DFT results

Task: estimate the r2SCAN result for Zr substituting for Mo in MoN in P3m1 (1 in 18).
Answer: cell length a 2.875 Å, cell parameter along the c axis 2.845 Å, ⟨d⟩ from the doped site to its 6 NNs 2.228 Å and lattice volume change on a per-atom basis 1.082 %

When Mg2Rh5B2Ge (P4/mbm) is measured, a = 9.317, c = 2.906 Å.
Q: What does r2SCAN give for Mg2Rh5B2Ge in P4/mbm?
A: The cell length a is 9.332 Å and the cell parameter along the c axis is 2.908 Å.

Task: estimate the r2SCAN result for a Se-on-As substitution (site 2 of 3) in In$_6$As$_5$Sb in P$\bar{1}$ (1 of 10 replaced).
Answer: cell length a 4.044 Å, unit-cell parameter b 7.072 Å, cell parameter along the c axis 10.82 Å, ⟨d⟩ from the doped site to its 6 NNs 2.915 Å and lattice volume change on a per-atom basis 0.554 %

Task: estimate the r2SCAN result for MgTi$_2$O$_4$ in I4$_1$/amd.
Answer: cell length a 5.999 Å and cell parameter along the c axis 8.480 Å

Task: estimate the HSE06 result for InAlAs$_2$ in P3m1.
Answer: cell length a 4.151 Å, cell parameter along the c axis 6.839 Å, density ρ 4.745 g/cc, mean nearest-neighbor separation 2.505 Å and shortest interatomic contact 2.457 Å

Task: estimate the HSE06 result for an As-on-S substitution (site 2 of 2) in Ag$_2$In$_2$S$_3$Te in C2 (1 of 12 replaced).
Answer: cell length a 13.10 Å, unit-cell parameter b 6.015 Å, cell parameter along the c axis 6.170 Å, ⟨d⟩ from the doped site to its 4 NNs 2.617 Å and lattice volume change on a per-atom basis 0.599 %

Task: estimate the r2SCAN result for a N-on-O substitution (site 2 of 3) in Sr$_2$TiPbO$_6$ in P2$_1$/c (1 of 24 replaced).
Answer: cell length a 5.729 Å, unit-cell parameter b 5.741 Å, cell parameter along the c axis 9.925 Å, ⟨d⟩ from the doped site to its 2 NNs 2.094 Å and lattice volume change on a per-atom basis 0.653 %

Q: What does r2SCAN give for an In-on-Ge substitution in Ba$_3$GeO$_5$ in P$\bar{4}$3m (1 of 4 replaced)?
A: The cell length a is 5.600 Å, the ⟨d⟩ from the doped site to its 4 NNs is 2.047 Å and the lattice volume change on a per-atom basis is 1.664 %.

Q: What does r2SCAN give for a Ni-on-Cu substitution in Co$_3$CuAl$_4$ in P2/m (1 of 4 replaced)?
A: The cell length a is 4.052 Å, the unit-cell parameter b is 2.799 Å, the cell parameter along the c axis is 8.419 Å, the ⟨d⟩ from the doped site to its 12 NNs is 2.585 Å and the lattice volume change on a per-atom basis is -0.387 %.

Task: estimate the r2SCAN result for Ti$_3$NbN in R$\bar{3}$m.
Answer: cell length a 5.894 Å and cell parameter along the c axis 7.216 Å

When Al2Te3 (defect wurtzite) is measured, the density is 4.5 g/cm³.
Q: What does HSE06 give for Al$_2$Te$_3$ in Cc?
A: The cell length a is 7.305 Å, the unit-cell parameter b is 12.86 Å, the cell parameter along the c axis is 7.265 Å, the density ρ is 4.484 g/cc, the mean nearest-neighbor separation is 2.594 Å and the β (conventional cell) is 108.5 deg.

Q: What does r2SCAN give for Fe$_2$Pd$_6$Ag in C2/m?
A: The cell length a is 8.781 Å, the unit-cell parameter b is 3.975 Å, the cell parameter along the c axis is 8.174 Å, the density ρ is 10.76 g/cc, the mean nearest-neighbor separation is 2.606 Å and the β (conventional cell) is 111.8 deg.

Task: estimate the r2SCAN result for a Ga-on-Ge substitution in CaNiAgGe in P4/nmm (1 of 8 replaced).
Answer: cell length a 3.977 Å, cell parameter along the c axis 10.02 Å, ⟨d⟩ from the doped site to its 4 NNs 2.350 Å and lattice volume change on a per-atom basis 0.131 %

Task: estimate the r2SCAN result for As substituting for Si in Ir3NiSi2 in P-4m2 (1 in 8).
Answer: cell length a 3.928 Å, cell parameter along the c axis 5.561 Å, ⟨d⟩ from the doped site to its 8 NNs 2.435 Å and lattice volume change on a per-atom basis 0.888 %

Task: estimate the r2SCAN result for a Sn-on-Si substitution in hexagonal WSi$_2$ (1 of 18 replaced).
Answer: cell length a 4.623 Å, cell parameter along the c axis 6.660 Å, ⟨d⟩ from the doped site to its 10 NNs 2.710 Å and lattice volume change on a per-atom basis 2.650 %

Task: estimate the HSE06 result for RhNbO$_4$ in P2/c.
Answer: cell length a 4.550 Å, unit-cell parameter b 5.654 Å, cell parameter along the c axis 5.076 Å, density ρ 6.609 g/cc, mean nearest-neighbor separation 1.945 Å and β (conventional cell) 90.84 deg

Task: estimate the HSE06 result for an O atom occupying a N lattice site (next to 1 C) in manganese(II) dicyanamide in P4₂/mnm (substitution level 1/24) (remark: not the ground state).
Answer: cell length a 7.079 Å, cell parameter along the c axis 7.502 Å, mean nearest-neighbor distance d$_{NN}$ of the dopant site 1.205 Å and lattice volume change on a per-atom basis -1.297 %

Task: estimate the r2SCAN result for a Zr-on-vanadium substitution in Nb$_2$VRh in P4$_2$/mmc (1 of 8 replaced).
Answer: cell length a 5.075 Å, cell parameter along the c axis 5.024 Å, ⟨d⟩ from the doped site to its 14 NNs 3.000 Å and lattice volume change on a per-atom basis 1.571 %

Q: What does r2SCAN give for Ti$_2$Pt$_2$Pd in P4/mbm?
A: The cell length a is 7.351 Å, the cell parameter along the c axis is 2.957 Å, the density ρ is 12.31 g/cc, the mean nearest-neighbor separation is 2.609 Å and the shortest interatomic contact is 2.545 Å.

Task: estimate the HSE06 result for a Rh-on-Si substitution in beta-Si$_3$N$_4$ in P6$_3$/m (1 of 18 replaced).
Answer: cell length a 7.579 Å, cell parameter along the c axis 2.917 Å, ⟨d⟩ from the doped site to its 4 NNs 1.940 Å and lattice volume change on a per-atom basis 1.213 %

Q: What does r2SCAN give for Ca$_2$LaAl$_9$ in C2/m?
A: The cell length a is 9.775 Å, the unit-cell parameter b is 5.644 Å and the cell parameter along the c axis is 9.483 Å.

Task: estimate the r2SCAN result for a Zn-on-Al substitution (site 2 of 3) in In$_5$Al$_3$As$_8$ in Cm (1 of 6 replaced).
Answer: cell length a 27.61 Å, unit-cell parameter b 4.178 Å, cell parameter along the c axis 7.284 Å, ⟨d⟩ from the doped site to its 4 NNs 2.471 Å and lattice volume change on a per-atom basis -0.182 %

Q: What does PBEsol give for MgNiAu$_6$ in P4/mmm?
A: The cell length a is 5.666 Å and the cell parameter along the c axis is 4.018 Å.

Q: What does r²SCAN+D3(BJ) give for W2TiMoS8 in P3m1?
A: The cell length a is 3.202 Å and the cell parameter along the c axis is 24.58 Å.